Computed values

With DFT (PBE), we obtain for In2GaAl3N6 [Cm] (biaxially strained by -0.75% in the (001) plane) an a of 12.02 angstrom, a cell parameter along the b axis of 3.249 angstrom, a cell parameter along the c axis of 7.840 angstrom, a mass density of 5.201 g/cm³, an average distance from each atom to its closest neighbor of 1.950 angstrom and a minimum distance from In to its nearest neighbors of 2.105 angstrom.
With PBE+U, we obtain for BaCrFeO4 [Cm] an a of 19.43 angstrom, a cell parameter along the b axis of 8.431 angstrom, a cell parameter along the c axis of 5.495 angstrom and a β angle of the conventional unit cell of 90.20 degrees.
Calculations on ordered Ge1.5Si1.5N4 [R-3m] (biaxially strained by +1.5% in the (0001) plane) with DFT (PBE) yield an a of 5.776 angstrom, a cell parameter along the c axis of 13.97 angstrom, a mass density of 5.113 g/cm³, an average distance from each atom to its closest neighbor of 1.925 angstrom, a minimum distance from Ge to its nearest neighbors of 1.918 angstrom and a longest Ge bond length in the first coordination shell of 1.993 angstrom.
Calculations on TmNi2BSi [Cmcm] with DFT (PBE) yield an a of 3.815 angstrom, a cell parameter along the b axis of 10.65 angstrom and a cell parameter along the c axis of 6.643 angstrom.
With r2SCAN meta-GGA, we obtain for ordered HgS0.25Se0.25Te0.5 [P3m1] (+2.4% axial strain in the [0001] direction) an a of 4.438 angstrom, a cell parameter along the c axis of 30.00 angstrom, a mass density of 7.585 g/cm³, an average distance from each atom to its closest neighbor of 2.713 angstrom, a minimum distance from Se to its nearest neighbors of 2.703 angstrom and a longest Se bond length in the first coordination shell of 2.724 angstrom.
Calculations on Ta2TiC3 [Immm] (-0.5% biaxial strain in the (010) plane) with DFT (PBE) yield an a of 3.120 angstrom, a cell parameter along the b axis of 4.444 angstrom, a cell parameter along the c axis of 9.359 angstrom, a mass density of 11.41 g/cm³, an average distance from each atom to its closest neighbor of 2.193 angstrom and a minimum distance from Ti to its nearest neighbors of 2.189 angstrom.
Calculations on Fe5B2Ge [I4/mcm] with DFT (PBE) yield an a of 5.551 angstrom and a cell parameter along the c axis of 10.57 angstrom.
Calculations on γ-indium(II) selenide (biaxially strained by +1% in the (0001) plane) with PBE+D3(BJ) yield an a of 4.079 angstrom, a cell parameter along the c axis of 24.71 angstrom, a mass density of 5.422 g/cm³, an average distance from each atom to its closest neighbor of 2.671 angstrom, a minimum distance from In to its nearest neighbors of 2.671 angstrom and a longest In bond length in the first coordination shell of 2.796 angstrom. Measurements on unstrained InSe (rhombohedral, R3m) find a = 4.005, c = 24.96 Å (X-ray diffraction) and a density of 5.59 g/cm³.
With DFT (PBEsol), we obtain for HfMn3Fe3SiGe5 [P2] (+1.6% biaxial strain in the (100) plane) an a of 4.928 angstrom, a cell parameter along the b axis of 8.086 angstrom, a cell parameter along the c axis of 5.039 angstrom, a mass density of 8.623 g/cm³, an average distance from each atom to its closest neighbor of 2.503 angstrom and a minimum distance from Ge to its nearest neighbors of 2.463 angstrom.
With DFT (PBE), we obtain for ordered Hf0.75Zr0.25N [Cmmm] an a of 6.438 angstrom, a cell parameter along the b axis of 9.103 angstrom, a cell parameter along the c axis of 3.216 angstrom, a mass density of 12.03 g/cm³, an average distance from each atom to its closest neighbor of 2.259 angstrom and a minimum distance from N to its nearest neighbors of 2.242 angstrom.
With DFT (PBE), we obtain for MnFeGe2 [P21] (-1.6% axial strain in the [100] direction) an a of 4.634 angstrom, a cell parameter along the b axis of 4.734 angstrom, a cell parameter along the c axis of 4.733 angstrom, a mass density of 8.190 g/cm³, an average distance from each atom to its closest neighbor of 2.385 angstrom and a minimum distance from Mn to its nearest neighbors of 2.407 angstrom.
Calculations on RuCo [Pm] with DFT (PBEsol) yield an a of 4.439 angstrom, a cell parameter along the b axis of 2.581 angstrom, a cell parameter along the c axis of 8.445 angstrom, a mass density of 11.17 g/cm³, an average distance from each atom to its closest neighbor of 2.516 angstrom and a β angle of the conventional unit cell of 100.4 degrees.
Calculations on LiSn3O4 [Cmmm] (at a pressure of 20 GPa) with DFT (PBE) yield an a of 6.630 angstrom, a cell parameter along the b axis of 9.013 angstrom, a cell parameter along the c axis of 3.299 angstrom, a mass density of 7.194 g/cm³, an average distance from each atom to its closest neighbor of 2.192 angstrom and an avg. NN distance at the Sn site (6 neighbors) of 2.369 angstrom.
With DFT (PBE), we obtain for a two-dimensional structure of Mo3Se5S an a of 5.705 angstrom, an average distance from each atom to its closest neighbor of 2.483 angstrom, a separation of the outermost nuclei along the surface normal of 3.390 angstrom, a minimum distance from Mo to its nearest neighbors of 2.410 angstrom and a longest Mo bond length in the first coordination shell of 2.546 angstrom.
Calculations on ordered PbS0.25Se0.75 [P4/mmm] with DFT (PBEsol) yield an a of 4.270 angstrom, a cell parameter along the c axis of 12.12 angstrom, a mass density of 8.250 g/cm³ and an average distance from each atom to its closest neighbor of 2.999 angstrom.
With r2SCAN meta-GGA, we obtain for BaAlBO3F2 [P-62c] (+1.5% axial strain in the [0001] direction) an a of 4.876 angstrom, a cell parameter along the c axis of 9.486 angstrom, a mass density of 4.439 g/cm³, an average distance from each atom to its closest neighbor of 1.730 angstrom, a minimum distance from O to its nearest neighbors of 1.374 angstrom and a longest O bond length in the first coordination shell of 1.374 angstrom. Experiment gives unstrained BaAlBO3F2 (P-62c) a = 4.888, c = 9.403 Å (single crystal, 296 K, single-crystal X-ray diffraction).
With DFT (PBEsol), we obtain for AgCu2Sn [Pmn21] (biaxially strained by +1% in the (001) plane) an a of 4.482 angstrom, a cell parameter along the b axis of 5.075 angstrom, a cell parameter along the c axis of 5.462 angstrom, a mass density of 9.455 g/cm³, an average distance from each atom to its closest neighbor of 2.708 angstrom and a minimum distance from Cu to its nearest neighbors of 2.687 angstrom.
With DFT (PBEsol), we obtain for Hf2CN [P4/mmm] (biaxially strained by -1.6% in the (001) plane) an a of 3.165 angstrom, a cell parameter along the c axis of 4.574 angstrom, a mass density of 13.88 g/cm³, an average distance from each atom to its closest neighbor of 2.238 angstrom, a minimum distance from N to its nearest neighbors of 2.238 angstrom and a longest N bond length in the first coordination shell of 2.287 angstrom.
Calculations on TiTa2NbC4 [Cmmm] (biaxially strained by -0.8% in the (001) plane) with DFT-LDA yield an a of 6.158 angstrom, a cell parameter along the b axis of 8.712 angstrom, a cell parameter along the c axis of 3.119 angstrom, a mass density of 10.93 g/cm³, an average distance from each atom to its closest neighbor of 2.169 angstrom and a minimum distance from Ti to its nearest neighbors of 2.152 angstrom.
With r2SCAN meta-GGA, we obtain for ordered Mg3Sb1.5As0.5 [R-3m] (at a pressure of 1 GPa) an a of 8.994 angstrom, a cell parameter along the c axis of 11.50 angstrom, a mass density of 3.624 g/cm³, an average distance from each atom to its closest neighbor of 2.715 angstrom, a minimum distance from As to its nearest neighbors of 2.672 angstrom and a longest As bond length in the first coordination shell of 2.672 angstrom.
Calculations on ordered Ge0.375Si0.625 [Cmm2] with r2SCAN meta-GGA yield an a of 7.802 angstrom, a cell parameter along the b axis of 7.807 angstrom, a cell parameter along the c axis of 5.517 angstrom, a mass density of 3.541 g/cm³, an average distance from each atom to its closest neighbor of 2.377 angstrom and a minimum distance from Si to its nearest neighbors of 2.365 angstrom.
With DFT (PBE), we obtain for TmCoP2 [P4/nmm] an a of 3.673 angstrom and a cell parameter along the c axis of 9.337 angstrom.
Calculations on LiCoTaO4 [P4322] with PBE+U yield an a of 6.148 angstrom and a cell parameter along the c axis of 8.482 angstrom.
Calculations on a two-dimensional structure of indium(II) sulfide with DFT (PBEsol) yield an a of 3.845 angstrom, an average distance from each atom to its closest neighbor of 2.518 angstrom, a separation of the outermost nuclei along the surface normal of 5.157 angstrom, a minimum distance from S to its nearest neighbors of 2.518 angstrom and a longest S bond length in the first coordination shell of 2.518 angstrom.